Simulation summary

compound, space group, case, functional, remark, result, observed
GeO6Ti2(110) surface, #15, 7.7 Å film, HSEsol, -, ionization potential (IP) 9.21 eV, -
VSi2 (vanadium silicide), #153, "Bi(V), 1 in 9", DFT (PBEsol), -, N(E) within ~0.4 eV of EF 0.432 states/eV per atom, -
Zn2Pt3Si (zinc platinum silicide), #166, -, DFT (PBEsol), -, elastic stiffness coefficient c44 35.41 GPa; Poisson's ratio (Voigt–Reuss–Hill average) 0.363; vL (polycrystal) 4.386 km s⁻¹; transverse elastic wave velocity in the polycrystal 2.031 km s⁻¹; elastic Debye temperature θD 275.0 K, -
Sc2CoAs (scandium cobalt arsenide), #38, "P(As), 1 in 6", AM05, doubtful: it includes the strain energy of another functional's geometry, ΔE_sub -0.53 eV, -
Mn4GaAl, -, "(100) film, about 8 Å thick ({110} on the underlying tetragonal axes), with Cd for the outermost Al", DFT (PBEsol), doubtful, mean nearest-neighbour (NN) spacing 2.342 Å; distance between the outermost atomic planes 7.131 Å; minimum distance d_min from a substitution site to any atom in the rest of the slab 2.780 Å, -
Ti-Ir-In compound TiIr2In, #123, "(110) face, 6.3 Å film", r²SCAN+rVV10, -, E_vac − EF 4.66 eV, -
Al3HfNiRh2Zr2, #38, -, WC, -, theoretical bandgap 0.00 eV, -
AgInSe2, Pna21, "(010) surface, 12.8 Å film", HSE06 hybrid DFT, -, mean nearest-neighbour (NN) spacing 2.576 Å; separation of the film's two opposite outermost atomic planes 11.65 Å; min. internuclear distance 2.471 Å, -
Ti-Au-Zn-Al compound TiAuZnAl, #10, -, HSE06 hybrid DFT, -, N(E) within ~0.4 eV of EF 0.445 states/eV per atom, -
Ta-Ir-Al compound TaIr5Al4, #123, "Ti(Ta), 1 in 4", r2SCAN meta-GGA, doubtful, ΔE_sub -0.29 eV, -
Mg-La-Pd-Au compound Mg3La3PdAu2, #157, -, HISS, -, N(E) within ~0.4 eV of EF 0.689 states/eV per atom, -
ZrPd14Au, P4/mmm, -, GAM, -, N(E) within ~0.4 eV of EF 1.252 states/eV per atom, -
Au-In compound AuIn2, #140, -, HSE06 hybrid DFT, -, cell volume per atom 22.3 A^3/atom, AuIn2 (Fm-3m): volume = 22.91 Å³/atom (diffraction)
Zr-Zn-Ga compound Zr2ZnGa3, #166, "Ti(Zr), 1 in 8", MGGAC, -, N(E) within ~0.4 eV of EF 0.447 states/eV per atom, -
Ir-Co-Ni-Al compound IrCoNi2Al4, #107, -, HSE06 hybrid DFT, doubtful: it includes the strain energy of another functional's geometry, formation energy per atom -0.72 eV per atom, -
C2Ge5Si9, #25, "V(Ge)^0 (next to 2 C and 2 Si), 32-atom cell, from the pure elements", DFT (PBEsol), -, E_form 2.55 eV, -
CaTaN2, R-3m, "(10-10) surface, 4.5 Å film", rev-vdW-DF2, -, surface formation energy 2.78 J m⁻², -
IMgO6Tl(11-20) surface, #149, 5.2 Å film, optPBE-vdW, doubtful: it includes the strain energy of another functional's geometry, surface formation energy 1.02 J m⁻², -
Ca2Ni3CuSi2 (calcium nickel copper silicide), #156, -, r2SCAN meta-GGA, -, cell volume per atom 17.0 A^3/atom, -
AuAlS2, Ibam, "Hg substituting for Al, 1 in 8", DFT-LDA, doubtful: it includes the strain energy of another functional's geometry, ΔE_sub 2.95 eV, -
CaYAgS3, P21/m, "(001) surface, 8.8 Å film", r2SCAN meta-GGA, -, ionization potential (IP) 5.32 eV, -
Cu2Se2SiTe2Zn, #1, -, PET-OMAD-S (machine-learned potential), -, bulk modulus K 62 GPa, -
D022 VPt3, I4/mmm, "Ir substituting for Pt (site 2 of 2), 1 in 24", PBEsol+DMFT, -, maximum long-time d-shell magnetic moment in the paramagnetic phase 0.630 μB; max. d-shell μ_inst 1.968 μB, -
LaYGe3, Cmcm, "(001) surface, 8.0 Å film", HSE06 hybrid DFT, -, theoretical bandgap 0.00 eV, -